Computed values

Crystal & Symmetry & Case & expt. & Theory & Conduction-electron plasma energy [eV] \\
\hline
CsCuICl$_2$ & I4/mcm & - & - & r2SCAN+rVV10, from the optical spectrum & 2.16 \\
Sc$_2$Ga$_5$Sn & P4/mmm & - & - & r2SCAN, from the optical spectrum & 6.47 \\
Mg$_2$SbN & P6$_3$/mmc & - & - & r2SCAN+rVV10, from the optical spectrum & 6.49 \\
Hf4N5 & I4/m & - & - & r2SCAN, from the optical spectrum & 3.74 \\
delta-yttrium(II) hydride & Fm$\bar{3}$m & - & YH2 (Fm-3m): plasma energy = 4.45 eV (film, ellipsometry) & r2SCAN+rVV10, from the optical spectrum & 4.77 \\
Zr3Tc2Zn & P-3m1 & wavelength: 633, thickness: 10 & - & PBE, from the optical spectrum & 4.04 \\
NaPt4In4 & R-3m & - & - & r2SCAN, from the optical spectrum & 5.56 \\
SrCu$_2$As$_2$ & I4/mmm & - & - & r2SCAN, from the optical spectrum & 3.69 \\